Computed values

PbZrO3 (Amm2), +1.5% uniaxial strain along [010], other dimensions held | PBEsol | average nearest-neighbour interatomic distance 2.101 Å | shortest Pb–X distance (X in the first shell) 2.347 Å | maximum first-shell bond length around lead 2.649 Å
In2GaAl4Sb7 (Imm2, #44) | PET-OMAD-S (machine-learned potential) | θ_D from the mean sound velocity 239.2 K
double perovskite MgLa2TiO6 | MACE-MPA-0+D3(BJ) (machine-learned potential) | volume per atom 12.2 Å³ per atom [experimental value: volume = 12.10 Å³/atom (diffraction)]
Si3GeN4SeO (P1, #1) | LDA | calculated band-gap energy 3.46 eV
Cd2SeTe (P-4m2, #115) | revTPSS (remark: doubtful: it includes the strain energy of another functional's geometry) | ΔE relative to Cm -0.69 meV per atom
Hf3ZrSe8, sheet, +6% uniaxial strain along a shortest lattice vector | r2SCAN | ionization energy 5.95 eV
Ag3Ga3Se2STe3, 2D sheet | PBE (remark: doubtful) | electron work function 5.16 eV
Sc2Ir5NiB2 (P4/mbm) | PBE | net spin moment 0.08 μB/atom
PbSi4Ge5 (R3m) | LAK (remark: doubtful: it includes the strain energy of another functional's geometry) | E_f 0.16 eV atom⁻¹
alpha-PbO (P4/nmm), -0.5% biaxial strain in the (001) plane | r2SCAN+D3(BJ) | E_strain 0.425 meV per atom | mean in-plane stress σ_∥ (positive = tensile) -0.638 GPa
SnPbSi4Ge6 (Pm) | PET-OMat-S (machine-learned potential) | volume per atom 24.8 Å³ per atom
fluorite-type germanium dioxide, pressurized to 6 GPa | PBE | calculated band-gap energy 0.00 eV [experimental value: GeO2 (rutile, P42/mnm) at ambient pressure: band gap = 4.68 eV (10 K, optical absorption)]